Simulation summary

With PBE, we obtain for Mn₃Co₆Al₂Sb in P3̄m1 a formation enthalpy of -0.27 eV per atom.

Calculations on Cu₂Mn₂AsSb in P4mm with SevenNet-l3i5 (machine-learned potential) (remark: not the ground state) yield a formation enthalpy of 0.01 eV per atom.

With PBE, we obtain for TaAs in F4̄3m a formation enthalpy of 0.52 eV per atom.

With PBE, we obtain for Ga3AlP2Sb2 in Fmm2 a formation enthalpy of -0.24 eV per atom.

Calculations on TiMn4Fe3O12 in Im-3 with PBE+U yield a formation enthalpy of -1.81 eV per atom.

With PET-MAD-S 1.6 (machine-learned potential), we obtain for SiSn in P63/mmc a formation enthalpy of 0.54 eV per atom.

With PET-OMAD-S (machine-learned potential), we obtain for HfWCSi in R3m a formation enthalpy of -0.38 eV per atom.

Calculations on HfPtSSe₃ in P3m1 with PBE (remark: doubtful: it includes the strain energy of another functional's geometry) yield a formation enthalpy of -0.93 eV per atom.

Calculations on AgAu₄Sb in P6̄m2 with PET-OMat-S (machine-learned potential) yield a formation enthalpy of 0.02 eV per atom.

Calculations on In₄Al₃GaO₁₂ in R3 with PBE yield a formation enthalpy of -2.06 eV per atom.

Calculations on cubic HfO₂ with PBE yield a formation enthalpy of -3.39 eV per atom. In the lab, HfO2 (phase not stated) shows a formation enthalpy of -266 kcal/mol, or -3.84 eV/atom (298 K).

With LAK, we obtain for Li₄H₃O₃I in P2₁/m (remark: doubtful: it includes the strain energy of another functional's geometry) a formation enthalpy of -1.70 eV per atom.

With MACE-MPA-0 (machine-learned potential), we obtain for WAg in Pm-3m a formation enthalpy of 1.17 eV per atom.

Calculations on MoSi₃C₄ in P3m1 with optB88-vdW yield a formation enthalpy of 0.02 eV per atom.

With MACE-MPA-0 (machine-learned potential), we obtain for cubic CaSiO₃ perovskite in Pm3̄m a formation enthalpy of -2.94 eV per atom. In the lab, CaSiO3 (P-1) shows a formation enthalpy of -1635 kJ/mol, or -3.389 eV/atom (298 K, Kubaschewski's thermochemical tables).

Calculations on Ag₂LaPS₄ in C2/m with PBE (remark: doubtful: it includes the strain energy of another functional's geometry) yield a formation enthalpy of -0.57 eV per atom.

Calculations on Ho₁₀MnIn₃ in P6₃/mmc with PBE yield a formation enthalpy of -0.22 eV per atom.

Calculations on ZnGeAs2 in P-4m2 with r2SCAN yield a formation enthalpy of -0.21 eV per atom. When ZnGeAs2 (I-42d) is measured, the formation enthalpy is -73.2 kJ/mol, or -0.19 eV/atom.

Calculations on Ge₉Si₂C₅ in Pm with PBEsol yield a formation enthalpy of 0.61 eV per atom.

Calculations on Au₂Ag in P6₃/mmc with r2SCAN yield a formation enthalpy of 0.01 eV per atom.

Calculations on BaCaBi in I4/mmm with PBEsol yield a formation enthalpy of -0.72 eV per atom.

With PET-MAD-S 1.6 (machine-learned potential), we obtain for TaNb3S4Se4 in P3m1 (remark: doubtful: it includes the strain energy of another functional's geometry) a formation enthalpy of -1.08 eV per atom.

Calculations on Li3Ag in Fm-3m with PBEsol yield a formation enthalpy of -0.13 eV per atom.

Calculations on CuRu3Al2 in P-3m1 with r2SCAN (remark: doubtful: it includes the strain energy of another functional's geometry) yield a formation enthalpy of -0.30 eV per atom.